Computed values

alpha-Cs3Sb2Cl9 (P321), at 2 GPa by HSE06@PBE => computed E$_g$^dir 2.725 eV; vs expt.: Cs3Sb2Cl9 (orthorhombic beta phase, Pnma) at ambient pressure: optical gap = 2.86 eV (UV-vis absorption)
SnS$_2$, nanosheet by PBE0@PBE => computed energy gap 3.11 eV
GaSe, nanosheet, uniaxial Δa/a$_0$ = +1% at fixed transverse dimensions, with a the shortest lattice vector by r2SCAN meta-GGA => electron affinity χ 3.68 eV
trigonal YOF by PET-MAD-S 1.6 (machine-learned potential) => average volume per atom 13.2 Å3/atom; vs expt.: volume = 13.10 Å³/atom (diffraction)
Sc$_2$YN$_3$ (P$\bar{3}$m1), lattice fixed to that of Sc$_2$InN$_3$ by DFT (PBE) => computed energy gap 0.00 eV
ZrNb2TaSi8 (C222), +3.6% biaxial strain in the (001) plane by r2SCAN meta-GGA => electronic DOS in a window of about ±0.4 eV centered on the Fermi energy 0.308 states/eV per atom, E(ε) − E(0) 50.85 meV atom⁻¹, average of the two in-plane principal stresses (tension taken as positive) 13.99 GPa
NiCr2O4 (Fd-3m), -2.25% uniaxial strain along [001] by rigid-ion Morse (force field) => average volume per atom 10.4 Å3/atom; vs expt.: unstrained NiCr2O4 (Fd-3m): volume = 10.24 Å³/atom (302 K, diffraction)
Sc$_3$Co$_2$Si$_3$ (Cmcm) by DFT (PBEsol) => electronic DOS in a window of about ±0.4 eV centered on the Fermi energy 0.678 states/eV per atom
Al2TeSe, sheet by DFT (PBEsol) => electron affinity χ 3.77 eV
ordered Ge$_{0.3}$Si$_{0.7}$ (R3m) by DFT (PBEsol) => E$_{form}$ 0.01 eV atom⁻¹
AgCu5Sn2 (Pm), +1% biaxial strain in the (010) plane by PET-MAD-S 1.6 (machine-learned potential) => average volume per atom 15.0 Å3/atom
NbTa$_2$ReTe$_8$ (P3m1) by optB88-vdW (remark: doubtful) => electronic DOS in a window of about ±0.4 eV centered on the Fermi energy 0.720 states/eV per atom
ordered Sn$_{0.5}$Ge$_{0.5}$O$_2$ (I4$_1$md), (001) in-plane biaxial strain of +1.5% by DFT (PBEsol) (remark: doubtful) => orientationally averaged electronic relative permittivity ε$_r$,∞ 4.692, static refractive index n(0) averaged over directions 2.166
MoVO$_3$F$_2$ (Cmcm) by r2SCAN meta-GGA => magnetic moment per atom 0.43 μ_B/atom
beta-CuPd by rSCAN => average volume per atom 13.3 Å3/atom; vs expt.: volume = 13.34 Å³/atom (diffraction)
LiZrNbCo (Pmm2) by SevenNet-l3i5 (machine-learned potential) (remark: doubtful: it relaxed to a cell whose proportions differ from the given one's by over 8%; without LO-TO splitting) => ω$_{max}$(Γ) 531 1/cm
ordered HgS$_{0.5}$Se$_{0.5}$ (Amm2) by rVV10 => average volume per atom 24.8 Å3/atom
4H-Ge, (0001) in-plane biaxial strain of -3% by DFT (PBEsol) => average volume per atom 22.1 Å3/atom; vs expt.: unstrained Ge (Fd-3m): volume = 22.63 Å³/atom (diffraction)
Ca$_2$SnTiO$_6$ (P4/mmm) by vdW-DF-cx => electron effective mass m* 0.63 mₑ
TiNbSi2 (Fm-3m) by r2SCAN+rVV10 => electronic DOS in a window of about ±0.2 eV centered on the Fermi energy 0.947 states/eV per atom, avg. Fermi velocity v$_F$ 3.679 10⁵ m/s
Na$_2$YAuBr$_6$ (Fm$\bar{3}$m) by HSE06 hybrid DFT => computed E$_g$^dir 3.471 eV
BN (P63/mmc), +2% biaxial strain in the (0001) plane, other dimensions held by GW (G₀W₀@PBE) => computed energy gap 5.01 eV; vs expt.: unstrained BN (hexagonal, P63/mmc): band gap = 5.95 eV
ordered Ge$_{0.5}$Si$_{0.5}$O$_2$ (P321), P = 6 GPa by r2SCAN meta-GGA => computed E$_g$^dir 4.945 eV
Ba$_2$ZrPbO$_6$ (P4/mmm), uniaxial [001] strain of -1% by r2SCAN meta-GGA => average volume per atom 15.2 Å3/atom
FeCoNi2B2 (Fmm2), -1.2% uniaxial strain along [010] by SevenNet-l3i5 (machine-learned potential) => E(ε) − E(0) 1.259 meV atom⁻¹, σ (uniaxial, tension positive) -3.841 GPa
Al$_6$P$_3$As$_2$Sb (Cm) by MACE-MPA-0+D3(BJ) (machine-learned potential) => bulk modulus B$_0$ 91 GPa
KBaTiBiO$_6$ (F$\bar{4}$3m), P = 12 GPa by DFT (PBE) => average volume per atom 13.0 Å3/atom
Mg4SnSiO8 (F-43m) by vdW-DF-C09 => electron effective mass m* 0.32 mₑ
GeBiInTe$_4$, nanosheet by r2SCAN meta-GGA (remark: doubtful) => electron affinity χ 5.09 eV
ilmenite-type NaNbO$_3$ by DFT (PBE) => average volume per atom 13.5 Å3/atom; vs expt.: volume = 12.83 Å³/atom (diffraction)
PbCdS$_2$ (P4/mmm) by DFT (PBEsol) => E$_{form}$ -0.48 eV atom⁻¹
MnCo3 (R-3m) by SevenNet-0 (machine-learned potential) => average volume per atom 10.3 Å3/atom